GaInSeTe (space group Fmmm, orthorhombic) was studied in RPBE, where its E_form equals -0.4 eV atom⁻¹.
Zr₃HfSe₈ (space group P-3m1, trigonal) ((0001) biaxial strain, ε_∥ = +1.6%, ε_⊥ = 0) was studied in PBE+D3(BJ) (remark: without LO-TO splitting), where its maximum zone-center phonon frequency (no LO-TO splitting) equals 247 1/cm.
Al₂In₃P₄Sb (space group Cm, monoclinic) was studied in DFT (PBEsol), where its ρ equals 4.295 g/cm³, its average nearest-neighbour interatomic distance equals 2.460 angstrom, its lattice parameter along the a axis equals 21.38 angstrom, its cell parameter along the b axis equals 4.136 angstrom, its unit-cell edge length c equals 5.847 angstrom and its β angle of the conventional unit cell equals 105.6 °.
L10 FeNi (space group P4/mmm, tetragonal) (-1.5% isotropic strain within the (100) plane) was studied in SevenNet-l3i5 (machine-learned potential), where its average volume per atom equals 11 Å^3/atom. Experiment gives unstrained FeNi (P4/mmm) a volume of 11.49 Å³/atom (diffraction).
Within r2SCAN+D3(BJ), V₆Na₃N₁₁ (space group P4bm, tetragonal) (-3% [100] uniaxial strain, lateral dimensions fixed) is found to have a calculated minimum direct band gap of 1.460 eV.
InGa3N3Sb (space group Pmm2) (+1.6% uniaxial strain along [100]) was studied in MACE-MPA-0 (machine-learned potential), where its average volume per atom equals 16 Å^3/atom.
ZnMgSSe (space group P3m1, trigonal) was studied in PBE0@PBE, where its calculated minimum direct band gap equals 3.391 eV.
Within MACE-MPA-0 (machine-learned potential), GaInPAs (space group R3m, rhombohedral) ([11-20] axis strained uniaxially by +1.5%) is found to have a ΔE vs. the undeformed cell of 1.315 meV atom⁻¹ and an applied uniaxial stress (σ > 0 for tension) of 1.109 GPa.
PtRb₂C₂ (space group P-3m1, trigonal) was studied in AM05, where its average volume per atom equals 26 Å^3/atom. In the lab, it shows a volume of 26.08 Å³/atom (diffraction).
NaLaHf2O6 (space group I-42m) (+1% biaxial strain in the (110) plane) was studied in DFT (PBE), where its directional harmonic mean hole mass ⟨1/m_h*⟩⁻¹ equals 1.287 m_0, its ΔE vs. the undeformed cell equals 2.794 meV atom⁻¹ and its avg. in-plane stress (+ = tension) equals 3.454 GPa.
Within WC, Pt2Co2GeSi3 (space group Pm) is found to have a DOS near E_F (about ±0.2 eV) of 0.199 states/eV per atom.
K₂GeAs₂ (space group Ibam, orthorhombic) was studied in r2SCAN meta-GGA, where its minimum optical phonon frequency ω_min at the Γ point (imaginary modes negative) equals 66.00 1/cm.
Within DFT (PBE), SnTi₂PbO₆ (space group P4/mmm, tetragonal) (at p = 1.5 GPa) (remark: doubtful) is found to have an effective mass of electrons of 0.68 m_0.
Within LAK, NaIO2H2 (space group Cmcm) (remark: doubtful) is found to have a directional harmonic mean hole mass ⟨1/m_h*⟩⁻¹ of 1.117 m_0.
Within DFT-LDA, Pt₃ISn₂N (space group R3m, rhombohedral) (remark: doubtful) is found to have a DOS near E_F (about ±0.2 eV) of 0.236 states/eV per atom.
Within DFT (PBE), TiHfSrBaO₆ (space group Pmmm, orthorhombic) ([001] axis strained uniaxially by -1.5%) is found to have a directional harmonic mean hole mass ⟨1/m_h*⟩⁻¹ of 1.314 m_0, a ΔE vs. the undeformed cell of 2.614 meV atom⁻¹ and an applied uniaxial stress (σ > 0 for tension) of -3.914 GPa.
Within r2SCAN meta-GGA, BiCuO₂ (space group Immm, orthorhombic) (-2.25% isotropic strain within the (010) plane) is found to have a directional harmonic mean hole mass ⟨1/m_h*⟩⁻¹ of 1.353 m_0, a ΔE vs. the undeformed cell of 10.97 meV atom⁻¹ and an avg. in-plane stress (+ = tension) of -4.589 GPa.
CsSnClIBr (space group P4/mmm) (+1.2% uniaxial strain along [100]) was studied in r2SCAN meta-GGA, where its calculated band gap E_g equals 0.4 eV.
HfZr4AlN6 (space group Pm) was studied in MACE-MPA-0 (machine-learned potential), where its bulk modulus equals 241 GPa.
Within DFT (PBE), Al₂SeS (space group Pmn2₁, orthorhombic) ([001] axis strained uniaxially by -1%) is found to have a maximum first-shell Se–neighbour separation r_max of 2.476 angstrom and an average lateral strain of 0.441 %.
GaInYN₃ (space group C2/m, monoclinic) (at p = 12 GPa) was studied in HSE06@PBE, where its calculated minimum direct band gap equals 2.304 eV.
Al₄Ga₄N₇P (space group Cm, monoclinic) ((010) biaxial strain, ε_∥ = +2.4%, ε_⊥ = 0) was studied in MACE-MPA-0+D3(BJ) (machine-learned potential), where its ΔE vs. the undeformed cell equals 14.86 meV atom⁻¹ and its avg. in-plane stress (+ = tension) equals 7.918 GPa.
Within PBE+D3(BJ), PbSnI6 (space group R3) (+1.5% shear strain between [1-100] and [0001]) is found to have a ΔE vs. the undeformed cell of 0.157 meV atom⁻¹ and a σ_shear of 0.081 GPa.
Rb2TeCl6 (space group Fm-3m) was studied in DFT-LDA, where its arithmetic mean of the Voigt and Reuss shear moduli equals 10.42 GPa, its aggregate Young's modulus Y (VRH) equals 27.05 GPa, its elastic stiffness c11 equals 32.53 GPa, its elastic stiffness c12 equals 17.23 GPa and its elastic stiffness c44 equals 12.81 GPa.
orthorhombic chromium monoarsenide was studied in DFT (PBE), where its largest single-site spin moment (m_max) equals 2.697 Bohr magnetons. In the lab, CrAs (Pnma) shows an ordered moment of 1.7 μB (MnP type, for Cr).
Within r2SCAN meta-GGA, K2Sn2Se5 (space group C2/c) is found to have a calculated minimum direct band gap of 1.504 eV.
Within HSE06@PBE, SnSi₂ (space group P3m1, trigonal) is found to have a calculated minimum direct band gap of 0.605 eV.
Within DFT (PBEsol), AlTi₆SiC₄ (space group P-6m2, hexagonal) (+1% isotropic strain within the (0001) plane) is found to have a lattice strain perpendicular to the (0001) planes of -0.528 %.
V₃WO₈ (space group C2/m, monoclinic) was studied in r2SCAN meta-GGA, where its calculated band gap E_g equals 0.0 eV.
A sheet of Ga3As2N was studied in DFT (PBE) (remark: doubtful), where its WF equals 4.8 eV.
Hf3N4 (space group I-43d) was studied in DFT (PBE), where its calculated minimum direct band gap equals 1.895 eV. Experimentally, Hf3N4 (cubic Th3P4 type, I-43d) has a band gap of 1.8 eV (nearly direct; spectroscopy combined with theory, soft X-ray spectroscopy).
tetragonal perovskite potassium metaniobate was studied in r2SCAN meta-GGA, where its lattice parameter along the a axis equals 3.976 angstrom, its unit-cell edge length c equals 4.105 angstrom, its ρ equals 4.606 g/cm³, its average nearest-neighbour interatomic distance equals 2.092 angstrom, its minimum first-shell coordination distance d_min of K equals 2.780 angstrom and its maximum first-shell K–neighbour separation r_max equals 2.937 angstrom. Measurements on KNbO3 (P4mm) find a = 3.996, c = 4.063 Å (diffraction). Measurements on KNbO3 (Amm2) find a density of 4.59 g/cm³ (298 K).